Calculated properties

Nb2Co3Cu (R-3m), neutral Cu-on-Co antisite, 24-atom cell | PBEsol | density of states within about 0.4 eV of the Fermi level 1.357 states/eV per atom
14H-PbI2 (P3m1), sheet, 2 layers | r2SCAN+rVV10 | cleavage energy 0.19 J/m2
K<sub>2</sub>PdF<sub>4</sub>(110) surface (C2/m, No. 12), 15.0 Å thick film | LDA | electron affinity 2.90 eV
Hf<sub>2</sub>ZrSn<sub>2</sub>Se<sub>10</sub> (P-3m1, No. 164), neutral Zr<sub>Sn</sub>, 45-atom simulation cell | DD-RSH-CAM | calculated widest gap near the Fermi level 0.754 eV | calculated gap between filled and empty levels 0.754 eV
SnS<sub>2</sub> (Fd-3m, No. 227) | DD-PBE0 | calculated widest gap near the Fermi level 2.246 eV | calculated gap between filled and empty levels 2.246 eV [measured: SnS2 (P-3m1): band gap = 2.28 eV (single crystal, XPS and inverse photoemission)]
wurtzite MgTe, Hg<sub>Mg</sub>, on 1 of 18 sublattice sites | mBJ | calculated widest gap near the Fermi level 2.597 eV | calculated gap between filled and empty levels 2.597 eV [measured: undoped MgTe (β, wurtzite, P63mc): band gap = 3.49 eV (direct)]
LiLa<sub>2</sub>FeO<sub>6</sub> (R-3, No. 148), Sc<sub>Fe</sub>, on 1 of 4 sublattice sites | r2SCAN (remark: not the ground state; doubtful) | substitution energy -1.12 eV
IrZn<sub>8</sub>, (100)-cut slab, thickness ≈ 8 Å, indexed as {110} in the underlying cubic cell, Cd substituted for the outermost Zn | r2SCAN | work function 4.00 eV
BaPt2Zn4, (100) film, about 8 Å thick (on the ordered crystal's own axes), with Ga for the outermost Zn | LDA | work function 3.87 eV
BaPd<sub>2</sub>InAl(100) surface (P4/nmm, No. 129), 4.6 Å thick film | r2SCAN | mean distance to the nearest neighbour 2.715 Å | distance between the film's outermost nuclei 4.008 Å | shortest distance between two atoms 2.478 Å
beta-WP<sub>2</sub>, Cd<sub>W</sub>, on 1 of 12 sublattice sites | HSE06 | density of states within about 0.4 eV of the Fermi level 0.146 states/eV per atom
Hf<sub>2</sub>Au<sub>3</sub>(100) surface (P4/nmm, No. 129), 3.5 Å thick film | TM | density of states within about 0.2 eV of the Fermi level 0.886 states/eV per atom
NbAu<sub>2</sub>(10-10) surface (P6/mmm, No. 191), 16.0 Å thick film | WC (remark: doubtful: it includes the strain energy of another functional's geometry) | surface energy 2.19 J/m2
TaMo<sub>4</sub>S<sub>6</sub>Se<sub>4</sub> (Cm, No. 8), P<sub>Se</sub> (site 2 of 4), on 1 of 8 sublattice sites | rVV10 | substitution energy 1.10 eV
NbO<sub>2</sub> (P-1, No. 2) | PBEsol | formation energy -2.61 eV/atom [measured: NbO2 (I): formation enthalpy = -794.96 kJ/mol (single crystal, 298.15 K, oxygen bomb calorimetry)]
ZnS (P3m1), Ge substituting for Zn (site 1 of 8), 1 in 24 | r2SCAN | lattice constant a 3.820 Å | lattice constant c 25.17 Å | mean distance from the doped site to its 4 nearest neighbours 2.571 Å | change in volume per atom 1.524 %
Ti<sub>3</sub>Ni<sub>4</sub> (R-3, No. 148), Be<sub>Ni</sub> (14-fold site), on 1 of 16 sublattice sites | AM05 (remark: doubtful: it includes the strain energy of another functional's geometry) | substitution energy 0.55 eV
Hf<sub>3</sub>AlN<sub>2</sub> (P6<sub>3</sub>/mmc, No. 194), neutral Al<sub>Hf</sub> (6-fold site), 48-atom simulation cell | PBEsol | density of states within about 0.4 eV of the Fermi level 0.396 states/eV per atom
Cu2Sb-type MnAlGe (P4/nmm, No. 129) | r2SCAN | lattice constant a 3.858 Å | lattice constant c 5.979 Å [measured: a = 3.914 Å]
Sr<sub>3</sub>TaNbO<sub>8</sub> (R3m, No. 160) | evGW0@r2SCAN | onset of strong absorption (10 per μm) 6.857 eV | reflectance at 589 nm 9.233 % | refractive index at 589 nm 1.873 | extinction coefficient at 589 nm 0.000 | refractive index at 193 nm 2.404 | extinction coefficient at 193 nm 0.015
ordered GaP<sub>0.875</sub>As<sub>0.125</sub> (Fmm2, No. 42), Ge<sub>P</sub> (site 3 of 3), on 1 of 14 sublattice sites | HSE06 | calculated widest gap near the Fermi level 1.457 eV | calculated gap between filled and empty levels 0.000 eV
MoRu<sub>3</sub>Si<sub>2</sub>(110) surface (P4/mmm, No. 123), 8.1 Å thick film | HSE06 (remark: doubtful: it includes the strain energy of another functional's geometry) | surface energy 2.46 J/m2
ordered LaNiAs<sub>0.5</sub>P<sub>0.5</sub> (P-6m2, No. 187), neutral V<sub>Ni</sub> (next to 3 P), 24-atom simulation cell | PBEsol | density of states within about 0.4 eV of the Fermi level 0.555 states/eV per atom
RuAl<sub>2</sub> (Fddd, No. 70), Au<sub>Al</sub>, on 1 of 16 sublattice sites | PBEsol | substitution energy 1.98 eV
La<sub>3</sub>Ni<sub>2</sub>Si<sub>3</sub>(110) surface (Cmcm, No. 63), 7.6 Å thick film | N12 | density of states within about 0.2 eV of the Fermi level 0.820 states/eV per atom
Co2ZrSi2 (I4/mmm) | HSEsol | density of states within about 0.4 eV of the Fermi level 0.293 states/eV per atom
Cu<sub>2</sub>ZnSnS<sub>4</sub> (I-4, No. 82), Rh<sub>Sn</sub>, on 1 of 4 sublattice sites | DSH (remark: doubtful) | net spin moment of the cell 1 μB | largest spin moment on one atom 0.969 μB
ordered Li<sub>2</sub>BeSn<sub>0.25</sub>Ge<sub>0.75</sub> (P-43m, No. 215) | rSCAN (remark: doubtful: it includes the strain energy of another functional's geometry) | energy of mixing from Li2BeSn and Li2BeGe in the F-43m structure 10.58 meV/atom
wolframite-type ScNbO<sub>4</sub>, Au<sub>Sc</sub>, on 1 of 4 sublattice sites | PET-OMat-S+D3(BJ) (machine-learned potential) | substitution energy 10.71 eV
In6Ga2P3As5 (P1), neutral Ga vacancy (next to 1 As and 3 P), 32-atom cell, from the pure elements | PBEsol | formation energy 3.71 eV
Ca<sub>2</sub>Pd<sub>2</sub>Bi, (100)-cut slab, thickness ≈ 8 Å, indices referred to the ordered cell, Mg substituted for the outermost Ca | MS1 (remark: doubtful) | density of states within about 0.2 eV of the Fermi level 0.352 states/eV per atom
Ca6Sn2NF (I4/mmm), Sb substituting for Sn, 1 in 6 | r2SCAN | calculated widest gap near the Fermi level 0.374 eV | calculated gap between filled and empty levels 0.000 eV